Computed values

## In3AuSn (Cm), -2.4% biaxial strain in the (001) plane
PBEsol results
DOS within ~0.2 eV of E$_{F}$: 0.385 states/eV per atom
average in-plane stress (tensile positive): -0.900 GPa

## platinum nickel sulfide (PtNiS$_{2}$) (R3m, #160)
PBE+D3(BJ) results
ρ$_{calc}$: 8.359 g cm⁻³
average nearest-neighbor distance ⟨d$_{NN}$⟩: 2.237 angstrom
a-axis length: 3.476 angstrom
unit-cell parameter c: 18.11 angstrom
mean bond length between the S site and its 3 nearest neighbours: 2.237 angstrom

## tantalum titanium carbide (Ta$_{4}$Ti$_{3}$C$_{7}$) (Cm, #8)
SevenNet-0 (machine-learned potential) results
VRH shear modulus G: 130.0 GPa
E$_{Hill}$: 337.7 GPa

## sodium platinum oxide (Na$_{2}$PtO$_{2}$) (Immm, #71), (001)-plane biaxial strain: +2.4%
LDA results
electron band mass: 0.90 mₑ

## Co-Pt-Al compound Co$_{3}$Pt$_{3}$Al$_{2}$ (Fmmm, #69), AFM, alternating (001) planes
r2SCAN results
DOS within ~0.4 eV of E$_{F}$: 0.553 states/eV per atom
highest spin moment of any atom: 1.774 Bohr magnetons

## GeN$_{8}$Si$_{5}$ (Pm, #6), (001)-plane biaxial strain: +3%
PBEsol results
longest center-to-vertex distance in the N coordination polyhedron: 1.855 angstrom
strain perpendicular to the (001) plane: -2.260 %

## cobalt tungsten phosphide (CoWP) (Pnma, #62)
PBE results
longest center-to-vertex distance in the W coordination polyhedron: 3.095 angstrom

## CN$_{4}$Ti$_{5}$ (C2/m, #12), (001)-plane biaxial strain: -2%
PBEsol results
longest center-to-vertex distance in the Ti coordination polyhedron: 2.143 angstrom
strain perpendicular to the (001) plane: 1.069 %

## MoSSe (P$\bar{3}$m1, #164)
PBE0@PBE results
computed band-gap energy: 1.69 eV
experimental value: MoSSe (Janus 1H monolayer, P3m1): optical gap = 1.75 eV (monolayer, 77 K, photoluminescence)

## GaSc2N3 (I4/mmm)
PET-MAD-S 1.6 (machine-learned potential) results
bulk modulus K: 199 GPa

## GeSi$_{3}$Ti$_{4}$ (Pmmm, #47), (010)-plane biaxial strain: -1%
PBEsol results
V/N: 14.4 Å3/atom

## cubic perovskite rubidium zinc fluoride
r2SCAN+D3(BJ) results
remark: without LO-TO splitting
highest optical phonon frequency at Γ: 386 cm-1